{"formula": "TaNbAsP", "sg": "Imm2", "case": "+1% biaxial strain in the (001) plane", "xc": "GGA-PBE", "a [angstrom]": 3.425, "b-axis length [angstrom]": 3.449, "c [angstrom]": 11.50, "crystallographic density D_x [g/cm3]": 9.281, "average distance from each atom to its closest neighbor [angstrom]": 2.574, "shortest bond length from As to its first coordination sphere [angstrom]": 2.629}
{"formula": "ZnCl2", "sg": "No. 166", "xc": "DFT-LDA", "calculated band gap [eV]": 3.83}
{"formula": "BAl3As4", "sg": "No. 38", "case": "ordered Amm2 structure", "xc": "GGA-PBEsol", "a [angstrom]": 3.842, "b-axis length [angstrom]": 7.747, "c [angstrom]": 11.02, "crystallographic density D_x [g/cm3]": 3.962, "average distance from each atom to its closest neighbor [angstrom]": 2.276}
{"formula": "Zr2Pb4Sb2O13", "sg": "No. 44", "xc": "r²SCAN", "largest Zr–ligand distance in the first coordination shell [angstrom]": 2.113}
{"formula": "wurtzite InN", "sg": "P63mc", "case": "+1.5% uniaxial strain along [1-100], other dimensions held", "measured": "InN (F-43m): highest zone-centre phonon = 457 cm⁻¹ (film, Raman scattering)", "xc": "PET-OMat-S (machine-learned potential)", "remark": "without LO-TO splitting", "maximum zone-center phonon frequency (no LO-TO splitting) [cm⁻¹]": 525}
{"formula": "GaBaLiP2", "sg": "No. 119", "case": "-2% strain applied along the [001] axis", "xc": "HSE06@PBE", "calculated band gap [eV]": 0.85}
{"formula": "AuNaS2", "sg": "No. 141", "xc": "PET-MAD-S 1.6 (machine-learned potential)", "frequency of the lowest Γ-point optical mode (negative values denote imaginary frequencies) [cm⁻¹]": 76.07}
{"formula": "In3GaSe2S2", "sg": "R3m", "case": "+2.4% biaxial strain in the (0001) plane", "xc": "MACE-MPA-0+D3(BJ) (machine-learned potential)", "cell volume per atom [Å³ per atom]": 28.2}